Calculated properties

Sr₂MnSnO₆ (strontium manganese tin oxide) [P4/mmm] by GGA-PBEsol (remark: not the ground state; doubtful) → DOS within ~0.2 eV of E_F 0.119 states/eV per atom, DOS spin polarization near E_F 93.50 %
ordered LiGa₀.₅Al₀.₅O₂ [C2/m], (001) plane strained biaxially by -1% by SevenNet-l3i5 (machine-learned potential) → mean atomic volume 8.7 Å3/atom
LaMnSi₂ (lanthanum manganese silicide) [Cmcm], (100) plane strained biaxially by -3% by DFT-LDA → DOS within ~0.2 eV of E_F 0.594 states/eV per atom, DOS spin polarization near E_F -22.79 %, maximum local spin moment 1.510 μB [measured: unstrained LaMnSi2 (Cmcm): ordered moment = 2.07 μB (for Mn, 2 K, neutron powder diffraction)]
W-Ru-Ir-Co compound WRuIrCo [Pmmm], -1.5% axial strain in the [100] direction by GGA-PBE → calculated band gap E_g 0.00 eV
ordered Sn₀.₅Si₀.₅O₂ [Cmmm], (100) plane strained biaxially by +0.8% by GGA-PBE → mean atomic volume 10.3 Å3/atom
cubic perovskite YAlO₃ by SevenNet-0 (machine-learned potential) (remark: without LO-TO splitting) → maximum zone-center phonon frequency (no LO-TO splitting) 781 cm^-1
MoSSe, sheet by r2SCAN meta-GGA (remark: doubtful) → conduction band minimum below the vacuum level 3.87 eV
CdMnSe2 [R3m] by GGA-PBE (remark: not the ground state) → lowest q = 0 optical phonon frequency ν_opt (minus sign if imaginary) 40.13 cm^-1
ordered Hg₀.₅Zn₀.₅S [Cm], +3% axial strain in the [010] direction by SCAN → calculated lowest direct band-gap energy E_dir 0.828 eV
InS (indium sulfide), two-dimensional (2D) nanosheet by GGA-PBE → conduction band minimum below the vacuum level 4.65 eV
YInN₂ (yttrium indium nitride) [R-3m], with the lattice vectors of ScInN₂ by HSE06 hybrid DFT → calculated band gap E_g 3.21 eV
Au-Co-Sn compound AuCo₂Sn [P-6m2], ISPIN = 1 by GGA-PBE (remark: doubtful) → DOS within ~0.4 eV of E_F 1.529 states/eV per atom
InAlN2 [P3m1], +0.5% biaxial strain in the (0001) plane by revPBE → calculated lowest direct band-gap energy E_dir 0.899 eV [measured: Al0.5In0.5N (alloy, wurtzite, P63mc): optical gap = 2.56 eV (film, sputtered on sapphire, degenerate n-type 10^20-10^21 cm-3, Burstein-Moss shifted)]
Ga3P2N [Cc], +1% uniaxial strain along [100] by PET-MAD-S 1.6 (machine-learned potential) → strain-induced change in total energy 0.966 meV atom⁻¹, uniaxial normal stress (compression negative) 1.768 GPa
nitratine (NaNO₃), (11-20) plane strained biaxially by +1.5% by HSE06@PBE → calculated lowest direct band-gap energy E_dir 5.388 eV
InAgO (indium silver oxide) [P4/mmm], with the lattice vectors of InNaO by GGA-PBEsol → calculated band gap E_g 0.00 eV
Fe-Mn compound Fe₁₃Mn₃ [P4/mmm] by PET-OMat-S (machine-learned potential) → formation enthalpy 0.04 eV per atom
CdCoS2 [R3m] by DFT-LDA → magnetization M 0.38 μB per atom
Gd2Mo2O7 [Fd-3m], +1% uniaxial strain along [001] by GGA-PBEsol → magnetization M 1.64 μB per atom [measured: unstrained Gd2Mo2O7 (cubic pyrochlore, Fd-3m): saturation moment per atom = 1.436 μB (powder, 2.5 K, magnetisation)]
Ti2GaAl [Cmmm], +0.75% biaxial strain in the (100) plane by DFT-LDA → DOS within ~0.2 eV of E_F 0.845 states/eV per atom, mean Fermi velocity ⟨v_F⟩ 3.176 10⁵ m/s
Zr₄CSb₄ [I4/mmm] by HSE03 → calculated band gap E_g 0.00 eV
NiO₈Cl₂, two-dimensional (2D) nanosheet by RPBE+U → maximum local spin moment 1.840 μB
TiTe2, sheet by GGA-PBEsol → vacuum work function 4.93 eV
ordered MoS₁.₅Se₀.₅, two-dimensional (2D) nanosheet by SCAN (remark: doubtful) → VBM depth below vacuum 6.22 eV